Computed values

compound  space group  case  theory  remark  theoretical E_gap [eV]  observed
SrB6 (strontium hexaboride)  Pm-3m, #221  -  HSE06 hybrid DFT  -  0.45  band gap 1.0 eV (cubic hexaboride (CaB6 type), 20 K, ARPES)
NaYbS2  R-3m  -  AM05  -  0.00  band gap 2.7 eV (optical absorption)
chalcopyrite copper aluminum disulfide  I-42d, #122  r2SCAN-optimized structure  LC-ωPBE  -  7.92  band gap 3.5 eV (chalcopyrite, direct)
Zn2MoO4(SeO3)  P21  on the r2SCAN structure  B3LYP  it relaxed far from the starting structure  5.63  -
La2MgTiO6  P21/c  -  revTPSS  -  3.35  -
zinc gallate spinel  -  -  revTPSS  -  2.41  -
cesium nitrate-II  -  -  DFT (PBEsol)  -  3.40  -
Zn3As2 (zinc arsenide)  P42/nmc, #137  -  HSEsol  -  0.53  Zn3As2 (α): band gap 0.93 eV (298 K)